Computed values

Formula	Symmetry	Case	Method	Remark	Result	expt.
hexagonal MgZn2O3	P63mc, No. 186	-	PBE+D3(BJ)	-	calculated band gap 1.33 eV	MgZn2O3 (alloy, P63mc): band gap 3.99 eV (film, optical transmission)
fluorite-type platinum dialuminide	-	-	DFT (PBEsol)	-	elastic constant C44 48.51 GPa; Poisson's ratio (Hill average) 0.356; longitudinal speed of sound in a polycrystal 4.949 km/s; transverse speed of sound in a polycrystal 2.343 km/s; elastic Debye temperature 303.7 K	-
monoclinic InGa5Al2As8	Cm, No. 8	-	r2SCAN meta-GGA	doubtful: it includes the strain energy of another functional's geometry	formation energy -0.47 eV/atom	-
rhombohedral AlBN2	R3m, No. 160	+2% (0001) biaxial strain	SevenNet-l3i5 (machine-learned potential)	-	energy relative to the unstrained cell 10.98 meV/atom; mean in-plane stress, positive in tension 10.11 GPa	-